[DD-r²SCANH] tetragonal aluminium arsenide (P42/mnm): calculated minimum direct energy gap = 2.510 eV; vs experimental value: AlAs (F-43m): smallest direct gap = 3.02 eV (at room temperature)
[GGA-PBEsol] tetragonal Pt2CuAu (I4/mmm), at the lattice parameters of Pt2CuZn: resistivity ρ at 300 K = 8.5 μΩ cm
[r²SCAN] cubic NaAg3HfS4 (P-43m) (remark: without LO-TO splitting): highest Γ-point phonon frequency = 368 1/cm
[GGA-PBEsol] K2NiF4-type rubidium tetrafluorozincate: calculated minimum direct energy gap = 5.555 eV
[HSE] spinel cadmium indium oxide (Fd-3m), +1% strain along the [001] axis, no transverse cell relaxation: calculated minimum direct energy gap = 2.570 eV, E_strain = 0.833 meV per atom, σ (uniaxial, tension positive) = 1.914 GPa
[HSE] orthorhombic SrO3 (Aea2), at 15 GPa: calculated Eg = 4.76 eV
[BEEF-vdW] orthorhombic ordered Ba0.5Sr0.5O2 (Cmmm), (100) plane strained biaxially by -0.5%: calculated minimum direct energy gap = 2.992 eV
[rVV10] triclinic ordered P2Se0.5S0.5 (P-1) (remark: doubtful: the gap is so narrow that the bands may be inverted): hole effective mass (harmonic mean over directions) = 0.581 m_0
[GGA-PBEsol] tetragonal Ba2GeTe2F2 (P-4m2): volume = 28.2 Å^3/atom
[GGA-PBEsol] Ti2AlN (P63/mmc), +1% biaxial strain in the (0001) plane, other dimensions held (remark: without LO-TO splitting): highest Γ-point phonon frequency = 601 1/cm
[LDA] tetragonal MnCu (P4/mmm): average DOS within approximately ±0.4 eV of the Fermi level = 0.767 states/eV per atom, maximum spin magnetic moment on a single atom = 3.109 μ_B
[BLYP] cubic Mn3ZnC (Pm-3m), (110) plane strained biaxially by +1.2%: calculated Eg = 0.00 eV